Calculations on Ge<sub>2</sub>Si in P3m1 with PET-OMat-S (machine-learned potential) yield a shear modulus (Hill average) of 49.60 GPa, a Young's modulus (Hill average) of 119.2 GPa, an elastic constant C11 of 140.7 GPa, an elastic constant C12 of 34.49 GPa, an elastic constant C13 of 25.47 GPa and an elastic constant C33 of 147.4 GPa.
Calculations on MgCuO2 in Ama2 with DFT (PBE) yield a net moment of 0.23 μB/atom.
Calculations on an ultrathin sheet of HfVSe<sub>4</sub> (+1% in-plane biaxial strain) with DFT (PBEsol) yield a work function of 5.41 eV.
Calculations on hexagonal Mg₂CeCu₉ in P6₃/mmc, No. 194 ((11-20) biaxial strain, ε = -2%) with DFT-LDA yield a density of states within about 0.4 eV of the Fermi level of 0.844 states/eV per atom, an energy relative to the unstrained cell of 7.675 meV/atom and a mean in-plane stress, positive in tension of -4.622 GPa.
Calculations on Co<sub>4</sub>B<sub>3</sub> in C2/c (uniaxial strain ε = -0.5% along [100]) with PET-OMat-S (machine-learned potential) yield a volume of 8.3 Å³/atom.
Calculations on Ta<sub>3</sub>WC<sub>4</sub> in P-1 (42% unlike-species pairs, C2/m ordering) with SevenNet-l3i5 (machine-learned potential) yield an energy relative to the C2/c order of 2.552 meV/atom.
With EAM (force field), we obtain for NiAl<sub>2</sub> in P-3m1 (uniaxial strain ε = -1.6% along [0001]) an energy relative to the unstrained cell of 2.315 meV/atom and a uniaxial stress, positive in tension of -3.495 GPa.
With WC, we obtain for 3C-germanium carbide (ε<sub>biax</sub> = -2.25% in the (110) plane) a hole mass (harmonic mean over directions) of 0.349 m_e, an energy relative to the unstrained cell of 16.95 meV/atom and a mean in-plane stress, positive in tension of -10.50 GPa.
Calculations on ordered Cd<sub>0.25</sub>Mg<sub>0.75</sub>S<sub>0.625</sub>Se<sub>0.375</sub> in P3m1 with DFT (PBEsol) yield a density of 3.271 g/cm³, a mean distance to the nearest neighbour of 2.483 Å, a lattice constant a of 4.109 Å, a lattice constant c of 26.66 Å and a mean distance from the Mg site to its 4 nearest neighbours of 2.492 Å.
With DFT (PBEsol), we obtain for CuInS<sub>2</sub> (copper indium sulfide) in R3m a volume of 19.2 Å³/atom. Experiment gives CuInS2 (I-42d) a volume of 21.20 Å³/atom (diffraction).
Calculations on an ultrathin sheet of ordered In<sub>0.5</sub>AlGa<sub>0.5</sub>Se<sub>3</sub> (+3.6% in-plane biaxial strain) with hybrid DFT (HSE06) (remark: doubtful) yield an ionization energy of 6.59 eV.
With DFT (PBE), we obtain for Co2NCl in P-4m2 a bulk modulus of 104 GPa.
With DFT (PBEsol), we obtain for Cr<sub>2</sub>Tl in I4/mmm (ε<sub>biax</sub> = -3% in the (001) plane) a strain normal to the (001) plane of 5.413 %.
With DFT (PBEsol), we obtain for CaCdMo<sub>2</sub>O<sub>8</sub> in I-4 (ε<sub>biax</sub> = -1% in the (100) plane) an energy relative to the unstrained cell of 1.178 meV/atom and a mean in-plane stress, positive in tension of -1.343 GPa.
Calculations on rutile NiF2 in P42/mnm (+1.6% biaxial strain in the (001) plane) with DFT (PBEsol) yield a mean electron mass of 2.14 m_e.
Calculations on TaVN<sub>2</sub> in Amm2 (ε<sub>biax</sub> = -0.8% in the (001) plane) with DFT (r2SCAN) yield a longest distance from N to its first shell of neighbours of 2.204 Å and a strain normal to the (001) plane of 0.456 %.
Calculations on CsPbCl<sub>2</sub>Br perovskite in P4/mmm (uniaxial strain ε = -3% along [100]) with DFT (PBEsol) yield a lattice constant c of 5.922 Å, a density of 4.478 g/cm³, a mean distance to the nearest neighbour of 3.030 Å, a shortest distance from Br to its first shell of neighbours of 2.961 Å, a longest distance from Br to its first shell of neighbours of 2.961 Å and a mean transverse strain of 0.387 %.
With DFT-LDA, we obtain for PbSi<sub>2</sub>S in Cm (under an applied pressure of 3 GPa) a calculated band gap of 0.00 eV.
Calculations on M'-YTaO4 in P2/c (+1% uniaxial strain along [010]) with DFT (PBE) yield an energy relative to the unstrained cell of 0.277 meV/atom and a uniaxial stress, positive in tension of 0.942 GPa.
Calculations on ZrSnHf2Si2O12 in C2 with DFT (PBE) yield a mean electron mass of 0.92 m_e.
Calculations on TiGeSi in F222 (uniaxial strain ε = -3% along [001]) with DFT (PBE) yield a longest distance from Si to its first shell of neighbours of 2.873 Å and a mean transverse strain of 0.647 %.
Calculations on β-brass (CuZn) with DFT (PBEsol) yield a volume of 12.4 Å³/atom. In the lab, it shows a volume of 12.77 Å³/atom (diffraction).
Calculations on Al3NO3 in R-3m (+1% uniaxial strain along [0001]) with DFT (PBEsol) (remark: without LO-TO splitting) yield a top optical phonon of 845 cm-1.
Calculations on ordered Hf<sub>0.5</sub>Ti<sub>0.5</sub>MoO<sub>4</sub> in P2/m with DFT (r2SCAN) yield a volume of 11.5 Å³/atom.
Calculations on ScAlN2 in P3m1 (on the lattice of InAlN2) with DFT-LDA yield a hole mass (harmonic mean over directions) of 2.645 m_e.
With r2SCAN0, we obtain for BiSbSeTe2 in P2/m (remark: doubtful: it includes the strain energy of another functional's geometry) an energy relative to the P21/m order of 0.983 meV/atom.
Calculations on SiO<sub>2</sub> (silica) in P6<sub>5</sub>22 with DFT (PBEsol) yield a lattice constant a of 7.333 Å, a lattice constant c of 7.048 Å, a density of 1.824 g/cm³, a mean distance to the nearest neighbour of 1.611 Å, a shortest distance from O to its first shell of neighbours of 1.611 Å and a longest distance from O to its first shell of neighbours of 1.611 Å. In experiments on SiO2 (phase not stated), the density is 2.65 g/cm³ (crystalline).
Calculations on Zr<sub>2</sub>HfCN<sub>2</sub> in I4/mmm (constrained to the Ti<sub>2</sub>HfCN<sub>2</sub> lattice) with AM05 yield a density of states within about 0.2 eV of the Fermi level of 0.234 states/eV per atom.
With DFT (PBE), we obtain for SrPbTi<sub>2</sub>O<sub>6</sub> in P4/mmm (ε<sub>biax</sub> = -1% in the (001) plane) (remark: doubtful) a mean electron mass of 0.64 m_e.
Calculations on TaVC<sub>2</sub> in R-3m with DFT (PBE) yield a density of states within about 0.2 eV of the Fermi level of 0.418 states/eV per atom and a mean Fermi velocity of 4.819 10⁵ m/s.
Calculations on Zr<sub>2</sub>CSn MAX phase with SevenNet-0 (machine-learned potential) yield a volume of 18.3 Å³/atom.
Calculations on GeBiSb<sub>3</sub>Te<sub>7</sub> in P3m1 (ε<sub>biax</sub> = +1.5% in the (0001) plane) with r2SCAN+rVV10 yield a lattice constant a of 4.361 Å, a lattice constant c of 23.78 Å, a density of 6.530 g/cm³, a mean distance to the nearest neighbour of 3.038 Å, a shortest distance from Sb to its first shell of neighbours of 3.018 Å and a longest distance from Sb to its first shell of neighbours of 3.196 Å.